DFT results

We ran PBE0@PBE on trigonal La₅YO₉ (space group P3m1) (-1.5% biaxial strain parallel to (112̄0)) and found that its theoretical smallest direct gap is 6.504 eV.

When tetragonal MgZnO₂ (space group P4/mmm) is calculated with HSE06, the theoretical smallest direct gap is 4.981 eV. In the lab, MgZnO2 (alloy, P63mc) shows a band gap of 4.5 eV (film).

We ran PBEsol+U on orthorhombic mercury titanate (space group Imma) and found that its theoretical smallest direct gap is 1.292 eV.

We ran HSE06 on Mg2Si (space group Fm-3m) and found that its theoretical smallest direct gap is 2.598 eV. In experiments on Mg2Si (Fm-3m), the smallest direct gap is 2.17 eV.

When antimonselite (antimony triselenide) (-2.25% biaxial strain parallel to (100)) is calculated with rev-vdW-DF2, the theoretical smallest direct gap is 0.726 eV. Experiment gives unstrained Sb2Se3 (orthorhombic, Pnma) a smallest direct gap of 1.17 eV (298 K).

When C (space group Cmcm) is calculated with B3LYP, the theoretical smallest direct gap is 5.256 eV. When C (diamond, Fd-3m) is measured, the smallest direct gap is 7.2 eV (298 K).

When tetragonal cobalt fluoride (space group P4₂/mnm) (-3.6% biaxial strain parallel to (001)) is calculated with PBE+U, the theoretical smallest direct gap is 3.811 eV.

When tetragonal SrTiO3 (space group I4/mcm) (-1.5% biaxial strain in the (001) plane) is calculated with PBE, the theoretical smallest direct gap is 2.124 eV. Experimentally, unstrained SrTiO3 (I4/mcm) has a band gap of 3.2 eV (single crystal, 4.2 K, spectroscopic ellipsometry).

We ran HSE06@PBE on InGaAl2O6 (space group R3) (+4.5% uniaxial strain along [1-100]) and found that its theoretical smallest direct gap is 4.454 eV.

When monoclinic SnPb₃Se₃Te (space group Pm) is calculated with rVV10 (remark: doubtful: the gap is so narrow that the bands may be crossed or inverted), the theoretical smallest direct gap is 0.097 eV.

We ran HSE06@PBE on cubic NaBaZrBiO₆ (space group F4̄3m) (-0.5% biaxial strain parallel to (001)) and found that its theoretical smallest direct gap is 3.274 eV.

We ran GW (G0W0@PBE) on orthorhombic MgZnSSe (space group Pmm2) (uniaxial strain ε = +2% along [001]) and found that its theoretical smallest direct gap is 3.051 eV.

We ran PBE0@PBE on cubic perovskite magnesium metastannate and found that its theoretical smallest direct gap is 4.135 eV.

When LiPS3 (space group C2/m) (+2% uniaxial strain along [010], other dimensions held) is calculated with HSE06@PBE, the theoretical smallest direct gap is 3.210 eV.

When MgSnO2 (space group P21/m) is calculated with vdW-DF-cx, the theoretical smallest direct gap is 2.354 eV.

We ran HSEsol on TiO2-II (space group Pbcn) and found that its theoretical smallest direct gap is 4.247 eV. Experiment gives TiO2 (anatase, I41/amd) a smallest direct gap of 3.5 eV.

We ran r2SCAN on rhombohedral Li₃BiS₃ (space group R3c) (at a pressure of 5 GPa) and found that its theoretical smallest direct gap is 3.082 eV.

We ran GW (G0W0@PBE) on hexagonal WMoSe₄ (space group P6̄m2) (remark: doubtful) and found that its theoretical smallest direct gap is 1.571 eV. Experiment gives WMoSe4 (alloy, P63/mmc) a smallest direct gap of 1.56 eV (optical absorption at room temperature).

When Mg3PAs (space group Pmm2) (+3% biaxial strain in the (010) plane, other dimensions held) is calculated with GW (G0W0@PBE), the theoretical smallest direct gap is 1.816 eV.

When In2GaAlO6 (space group Cm) (+1% biaxial strain in the (001) plane) is calculated with PBE, the theoretical smallest direct gap is 1.388 eV.

When C3Si3N8 (space group P-6) is calculated with PBE, the theoretical smallest direct gap is 2.505 eV.

We ran HSEsol on tetragonal SiHfO₄ (space group P4/nbm) and found that its theoretical smallest direct gap is 5.798 eV.

We ran RPBE on rhombohedral Sc₂LaAlO₆ (space group R3) and found that its theoretical smallest direct gap is 4.231 eV.

We ran r2SCAN on cinnabar mercuric telluride and found that its theoretical smallest direct gap is 1.060 eV. Experimentally, HgTe (F-43m) has a band gap of 0.0 eV (300 K).

We ran PBE+D3 on Li3Sb (space group Fm-3m) and found that its theoretical smallest direct gap is 2.632 eV. When Li3Sb (Fm-3m) is measured, the smallest direct gap is 3.1 eV (film, optical).

We ran GW (G0W0@PBEsol) on 4H-silicon carbide (+1% biaxial strain parallel to (101̄0)) and found that its theoretical smallest direct gap is 4.249 eV. Experimentally, unstrained SiC (cubic, F-43m) has a smallest direct gap of 6.0 eV (300 K).

When delafossite LaCuO₂ (+1.5% biaxial strain in (0001), no Poisson relaxation) is calculated with HSE06+D3(BJ) (remark: doubtful: the step to a band edge, which was taken from another method's bands, may not hold here), the theoretical smallest direct gap is 4.111 eV.

We ran PBE on B2AsSb (space group P-4m2) and found that its theoretical smallest direct gap is 0.937 eV.

When GaAl3O6 (space group Pm) is calculated with HSE06@PBE, the theoretical smallest direct gap is 5.101 eV. Experimentally, GaAl3O6 (alloy, R-3c) has a band gap of 7.88 eV (film, XPS energy-loss onset).

We ran PBEsol on Mg2GeO4 (space group P-3m1) and found that its theoretical smallest direct gap is 3.436 eV. Experimentally, Mg2GeO4 (spinel, Fd-3m) has an optical gap of 5.1 eV (film, spectroscopic ellipsometry).

We ran HSE03 on hexagonal sodium sulphide (space group P6₃/mmc) and found that its theoretical smallest direct gap is 2.561 eV.

We ran PBEsol on rhombohedral SnGeTe₂ (space group R3̄m) (+2% biaxial strain in (112̄0), no Poisson relaxation) (remark: doubtful: the gap is so narrow that the bands may be crossed or inverted) and found that its theoretical smallest direct gap is 0.153 eV.